Q: What does GGA-PBEsol give for Zn5La (P6/mmm, no. 191) ((0001) biaxial strain, ε = -2.4%)?
A: The mean atomic volume is 16.8 Å³/atom.
Experiment gives unstrained Zn5La (P6/mmm) a volume of 18.36 Å³/atom (296 K, diffraction).

Q: What does PBE+D3(BJ) give for MoW3Se8 (Pmm2, no. 25)?
A: The mean atomic volume is 19.8 Å³/atom.

Q: What does PBE+D3(BJ) give for rock-salt BaTe (Fm-3m, no. 225)?
A: The mean atomic volume is 42.5 Å³/atom.
As measured, it has a volume of 42.62 Å³/atom (diffraction).

Q: What does PW91 give for NbTaY2O8 (C2, no. 5) (uniaxial strain ε = -3% along [010])?
A: The elastic strain energy is 6.927 meV per atom and the σ_uniaxial (tensile > 0) is -6.048 GPa.

Task: estimate the HSE03 result for tetragonal TiPbO3 (P4mm, no. 99) ((001) biaxial strain, ε = -1.6%).
Answer: computed direct gap Eg,dir 3.699 eV

Q: What does LDA give for Cu3Ir (Cmmm, no. 65) (pressure: 4 GPa)?
A: The computed bandgap is 0.00 eV.

Task: estimate the PET-OMAD-S (machine-learned potential) result for Sn3HfS8 (R-3m, no. 166) ((0001) biaxial strain, ε = +0.5%).
Answer: mean atomic volume 23.0 Å³/atom

Q: What does r2SCAN+rVV10 give for an atomically thin sheet of MoSSe (-0.75% in-plane uniaxial strain perpendicular to the shortest lattice vector) (remark: doubtful)?
A: The ionisation energy is 6.21 eV.

Q: What does GGA-PBE give for Ta2HfC3 (P-3m1, no. 164)?
A: The near-Fermi-level density of states (DOS, window half-width ≈ 0.2 eV) is 0.274 states/eV per atom.

Q: What does RPBE give for V4CN3 (Pm-3m, no. 221)?
A: The computed bandgap is 0.00 eV.

Task: estimate the LAK result for MnTe2 (Pa-3) (+3% biaxial strain in the (110) plane).
Answer: net magnetic moment μ 1.23 μ_B/atom

Task: estimate the GGA-PBEsol result for TiC3O8 (C2/m, no. 12) (remark: doubtful: it includes the strain energy of another functional's geometry).
Answer: ΔHf -0.27 eV per atom

Task: estimate the r²SCAN result for SnHfSr3O7 (I4mm, no. 107).
Answer: effective mass of electrons 0.46 m_0

Q: What does GGA-PBEsol give for C40 NbSi2 (P6422, no. 181) ((0001) biaxial strain, ε = -1.2%)?
A: The near-Fermi-level density of states (DOS, window half-width ≈ 0.2 eV) is 0.408 states/eV per atom, the elastic strain energy is 6.134 meV per atom and the direction-averaged in-plane stress σip (positive for tension) is -5.466 GPa.

Q: What does SevenNet-l3i5 (machine-learned potential) give for Ru2CoPdSi8 (R3m)?
A: The mean atomic volume is 14.6 Å³/atom.

Q: What does GGA-PBEsol give for MoNbO5 (Amm2, no. 38) ((001) biaxial strain, ε = -0.75%) (remark: doubtful)?
A: The net magnetic moment μ is 0.04 μ_B/atom.

Task: estimate the rev-vdW-DF2 result for Pt3S2Se4 (C2/m, no. 12) (uniaxial strain ε = -0.8% along [010]).
Answer: lattice parameter a 12.10 Å, cell parameter along the b axis 3.678 Å, c lattice constant 8.186 Å, ρ 8.852 g cm⁻³, mean NN distance 2.461 Å and shortest center-to-vertex distance in the S coordination polyhedron 2.408 Å

Task: estimate the LDA result for L11 CuNi (R-3m, no. 166).
Answer: near-Fermi-level density of states (DOS, window half-width ≈ 0.2 eV) 0.844 states/eV per atom and Fermi velocity averaged over the Fermi surface 3.527 10⁵ m/s

Task: estimate the r²SCAN result for MoAlN2 (P-3m1, no. 164).
Answer: computed bandgap 0.00 eV

Q: What does HSE06 give for HgLi6O4 (P42/nmc, no. 137)?
A: The computed direct gap Eg,dir is 3.286 eV.

Q: What does WC give for SnF2 (P41212, no. 92) (uniaxial strain ε = -0.8% along [100]) (remark: doubtful: it includes the strain energy of another functional's geometry)?
A: The elastic strain energy is -0.411 meV per atom.

Task: estimate the GGA-PBEsol result for Al3NPAs (P3m1, no. 156) ((0001) biaxial strain, ε = -2.4%).
Answer: strain perpendicular to the (0001) plane 1.444 %

Q: What does GGA-PBEsol give for CuAu-ordered AlGaN2 ((110) biaxial strain, ε = -1.5%)?
A: The elastic strain energy is 4.292 meV per atom and the direction-averaged in-plane stress σip (positive for tension) is -4.240 GPa.

Task: estimate the LDA result for ZnV2O4 (I41/amd) (+1.2% uniaxial strain along [110]).
Answer: net magnetic moment μ 0.00 μ_B/atom

Task: estimate the PET-OMat-S (machine-learned potential) result for Ti2NbHfO8 (C222, no. 21) (remark: without LO-TO splitting).
Answer: ω_max(Γ) 790 cm⁻¹

Task: estimate the GGA-PBE result for alpha-Na2CO3 ((0001) biaxial strain, ε = +1.5%).
Answer: elastic strain energy 1.888 meV per atom and direction-averaged in-plane stress σip (positive for tension) 1.706 GPa

Task: estimate the HSE03 result for SnCl4 (P2/c, no. 13).
Answer: computed bandgap 3.32 eV

Q: What does r2SCAN+SOC give for double perovskite CaBa2TeO6 (pressure: 12 GPa) (remark: doubtful)?
A: The reciprocal of the direction-averaged inverse hole effective mass is 1.504 m_0.

Task: estimate the Stillinger-Weber (force field) result for Cd2SSe (P3m1, no. 156).
Answer: second-order elastic constant C44 33.44 GPa

Task: estimate the r²SCAN result for KYCoO3 (Imm2).
Answer: net magnetic moment μ 0.17 μ_B/atom

Task: estimate the GGA-PBE result for MgSiN2 (P3m1, no. 156) ((0001) biaxial strain, ε = +1.5%).
Answer: lowest optical phonon frequency at Γ (imaginary shown as negative) 213.3 cm⁻¹, average ε∞ 4.850 and isotropically averaged refractive index n(λ → ∞) 2.202

Task: estimate the GGA-PBEsol result for ZnCd4Te5 (Cm, no. 8) ((001) biaxial strain, ε = -1%).
Answer: mean atomic volume 32.3 Å³/atom